ordered Zr$_{0.5}$Ti$_{0.5}$Se$_{2}$ (P2/m)
functional: HSE06+D3(BJ)
calculated bandgap energy: 0.40 eV

ordered Cs$_{0.5}$Na$_{0.5}$ZnP (P4mm)
functional: mTASK
calculated bandgap energy: 1.38 eV

CrB-type nickel monoboride
functional: PBEsol
calculated bandgap energy: 0.00 eV
lab value: band gap = 0 eV (metallic, no gap)

Sn (P6/mmm)
functional: HSE06
calculated bandgap energy: 0.00 eV
lab value: Sn (α): band gap = 0.0 eV (300 K, direct)

1T-zirconium ditelluride
functional: HSEsol
calculated bandgap energy: 0.00 eV

As1 P1 Zn1 (I2$_{1}$2$_{1}$2$_{1}$)
functional: HSE06
calculated bandgap energy: 1.29 eV

CoAgCu4 (C2/m), 2 + 2 superlattice
functional: HISS
calculated bandgap energy: 0.00 eV

Au1 Ge1 In1 S2 Se2 (C2), periodic 1/1 multilayer
functional: HSE06
calculated bandgap energy: 1.61 eV

ordered LaCuZn$_{2}$Si$_{0.5}$Ge$_{0.5}$ (Pmm2), periodic 1/1 multilayer
functional: SOGGA
calculated bandgap energy: 0.00 eV

ZrPdPtSiGe (C222), 1 + 1 superlattice
functional: r2SCAN
calculated bandgap energy: 0.00 eV

Al1 Be1 Ga1 Te4 (I$\bar{4}$), periodic 1/1 multilayer
functional: DD-PBE0
calculated bandgap energy: 1.48 eV

Ga1 Hf2 Ni2 Pd2 Zn1 (P$\bar{4}$m2), periodic 2/2 multilayer
functional: r2SCAN
calculated bandgap energy: 0.00 eV

Ca1 Mg1 O2 S2 Zn2 (P3m1), periodic 1/1 multilayer
functional: AM05
calculated bandgap energy: 2.06 eV

Ag1 Rh1 Zr4 (Cmmm)
functional: PBEsol+DMFT
calculated bandgap energy: 0.00 eV

ordered CuAl$_{0.5}$Ga$_{0.5}$S$_{2}$ (P222$_{1}$), periodic 2/2 multilayer
functional: r2SCANh
calculated bandgap energy: 2.40 eV

Br3 Cl3 Ge1 Li1 Na1 Pb1 (R3), periodic 1/1 multilayer
functional: HSE06
calculated bandgap energy: 4.23 eV

Cu6 In1 Sn1 (P$\bar{6}$m2), periodic 1/1 multilayer
functional: SCAN+rVV10
calculated bandgap energy: 0.00 eV

tin monoselenide (P2$_{1}$/m)
functional: evGW0@r2SCAN
calculated bandgap energy: 0.52 eV
lab value: SnSe (orthorhombic (GeS-type, Pnma)): band gap = 0.89 eV (single crystal, 300 K, optical absorption)

FeCl2, sheet, two layers, parallel, Cl over a deeper Cl
functional: HSEsol
remark: doubtful: the run may have ended in a false, metastable or unconverged electronic or spin state
calculated bandgap energy: 0.00 eV

Ba3SrCa4Si4 (Pm)
functional: PBEsol
remark: doubtful: the gap is so narrow that the bands may be crossed or inverted
calculated bandgap energy: 0.13 eV

Ti2Ta2Ru2Co3Ni3 (R3m), 1 + 1 superlattice
functional: HSE06
calculated bandgap energy: 0.00 eV

Ag1 Co1 Rh1 (Pmm2)
functional: TM
calculated bandgap energy: 0.00 eV

Co8 Lu2 Nb1 V1 (P$\bar{4}$m2), periodic 1/1 multilayer
functional: LDA
calculated bandgap energy: 0.00 eV

periclase (magnesium oxide)
functional: HSE06
calculated bandgap energy: 6.56 eV
lab value: band gap = 7.7 eV (direct, optical)

TiV2MoN2 (Imm2)
functional: PBEsol
calculated bandgap energy: 0.00 eV

Cd2 Cs2 La1 S6 Sc1 (Amm2), periodic 2/2 multilayer
functional: HSE06
calculated bandgap energy: 3.33 eV

As2 Ca2 Eu2 O1 (I4/mmm), periodic 1/1 multilayer
functional: HSE12s
remark: doubtful
calculated bandgap energy: 1.05 eV

NiO2, sheet, two layers, turned 180°, O over O
functional: LDA
calculated bandgap energy: 1.11 eV

Hf3 N1 Sn1 (Cmcm)
functional: PBEsol
calculated bandgap energy: 0.00 eV

BaHI (P4/nmm)
functional: GLLB-SC
calculated bandgap energy: 5.06 eV

L12 TiIr3 (Pm-3m)
functional: PBEsol
calculated bandgap energy: 0.00 eV

rutile niobium dioxide
functional: vdW-DF3-opt1
calculated bandgap energy: 0.00 eV
lab value: NbO2 (I41/a): band gap = 0.88 eV